Computed values

revPBE gives an ordered PtGe₀.₅Si₀.₅(010) slab (space group #11) (5.5 Å slab) a work function of 4.56 eV. DFT (r2SCAN) gives HfWO5 (space group Pm) a formation energy per atom of -2.85 eV per atom. In experiments on HfO2 (phase not stated), the electron affinity is 2.7 eV. DFT (PBE) gives the (001) surface of monoclinic HfO2 (space group P21/c) (5.2 Å film) an EA of 2.78 eV. hybrid DFT (HSE06) gives a B₂NP(112̄0) slab (space group #156) (7.2 Å slab) a computed E_g of 1.89 eV. Experiment gives PbF2 (Fm-3m) a volume of 18.02 Å³/atom (diffraction). DFT (PBE) gives beta-PbF₂ a volume per atom of 17.9 Å^3/atom. HSE06@PBE gives a sheet of Ga₅InTe₆ (space group #8) (1-layer) a computed E_g of 2.04 eV. DFT-LDA gives CrNiO₄ (space group #12) a density of states within about 0.2 eV of the Fermi energy of 0.551 states/eV per atom, an electron spin polarization in an energy window around E_F of 63.01 % and a highest spin moment of any atom of 1.495 μ_B. PBE+D2 predicts that a sheet of MoSeTe (space group #164) (2 monolayers) has a cleaving energy of 0.53 J m-2. DFT (PBE) gives an InCuSSe(112̄0) slab (space group #160) (6.0 Å slab) an EA of 4.54 eV. MS2 predicts that NbWS4 (space group P-6m2) has a density of states within about 0.4 eV of the Fermi energy of 0.352 states/eV per atom. optB88-vdW predicts that a Pb₂Rh(101) slab (space group #140) (11.0 Å slab) has a density of states within about 0.2 eV of the Fermi energy of 0.636 states/eV per atom. rev-vdW-DF2 gives NbTiSi₄ (space group #22) a density of states within about 0.2 eV of the Fermi energy of 0.262 states/eV per atom.